First-principles data

When uranium tetrafluoride oxide [R3m] is calculated with r2SCAN+rVV10, the net spin moment is 0.00 μB/atom.
When CaCrF4 [I4/mcm] is calculated with DFT-PBE, the net spin moment is 0.00 μB/atom.
When Gd3AlO6 [Cmc21] is calculated with DFT-PBE, the net spin moment is 0.00 μB/atom.
We ran DFT-r2SCAN on SrRhF8 [P-1] and found that its net spin moment is 0.00 μB/atom.
We ran DFT-HSE06 on Li4Si [P-3m1] and found that its net spin moment is 0.00 μB/atom.
When La2Co17 [R-3m] is calculated with DFT-PBE, the net spin moment is 1.34 μB/atom.
When AgCuS4 [P2/m] is calculated with r2SCANh, the net spin moment is 0.00 μB/atom.
We ran r2SCAN+rVV10 on Ti2ClF5 [Amm2] and found that its net spin moment is 0.00 μB/atom.
We ran DFT-r2SCAN on sodium triborate [P1] and found that its net spin moment is 0.00 μB/atom.
When BaZn(CO3)2 [R-3c] is calculated with DFT-r2SCAN, the net spin moment is 0.00 μB/atom.
When rock-salt chromium(III) nitride is calculated with DFT-r2SCAN, the net spin moment is 0.00 μB/atom.
When FeMoF6 [R-3] is calculated with r2SCAN+U, the net spin moment is 0.25 μB/atom.
When MoSI [F-43m] is calculated with r2SCAN+rVV10, the net spin moment is 0.00 μB/atom.
When GaRuO4 [I41md] is calculated with DFT-r2SCAN, the net spin moment is 0.00 μB/atom.
We ran r2SCAN+rVV10 on samarium ditelluride [P4/nmm] (remark: 4f moments left out) and found that its net spin moment is 0.00 μB/atom.
We ran r2SCAN+rVV10 on phosphoryl nitride [Pca21] and found that its net spin moment is 0.00 μB/atom.
We ran r2SCAN+rVV10 on SrBrCl [Pnma] and found that its net spin moment is 0.00 μB/atom.
We ran r2SCAN+rVV10 on FeIn2O5H [P-3m1] and found that its net spin moment is 0.00 μB/atom.
When KTlI2 [C2/m] is calculated with DFT-r2SCAN, the net spin moment is 0.00 μB/atom.
When Rb2HgPdF6 [Fm-3m] is calculated with DFT-HSE06, the net spin moment is 0.00 μB/atom.
When Au5SeS2 [C2/m] is calculated with r2SCAN+D4, the net spin moment is 0.00 μB/atom.
When (C2H8N)2(Br2)Br2 [Pmna] is calculated with r2SCAN+D4, the net spin moment is 0.00 μB/atom.
When NiS2O7 [C2] is calculated with r2SCAN+U, the net spin moment is 0.00 μB/atom.
We ran r2SCAN+rVV10 on BiHgS2Cl [Pnma] and found that its net spin moment is 0.00 μB/atom.
When SeS3I [P-1] is calculated with r2SCAN+rVV10, the net spin moment is 0.00 μB/atom.
When Np3Ru4In5 [P4/mmm] is calculated with DFT-PBE, the net spin moment is 0.77 μB/atom.
We ran r2SCAN+U on RbNiF4 [Pmma] and found that its net spin moment is 0.00 μB/atom.
We ran DFT-r2SCAN on HfCo2OsB2 [P6/mmm] and found that its net spin moment is 0.00 μB/atom.
When La3B2N4 [Immm] is calculated with DFT-r2SCAN, the net spin moment is 0.00 μB/atom.
We ran DFT-r2SCAN on Cs2CoMnS4 [C2/c] and found that its net spin moment is 0.00 μB/atom.
When chromium tritelluride [R-3] is calculated with r2SCAN+rVV10, the net spin moment is 0.00 μB/atom.
When YCo5 [P6/mmm] is calculated with DFT-PBE, the net spin moment is 1.19 μB/atom. As measured, it has a saturation moment per atom of 1.367 μB.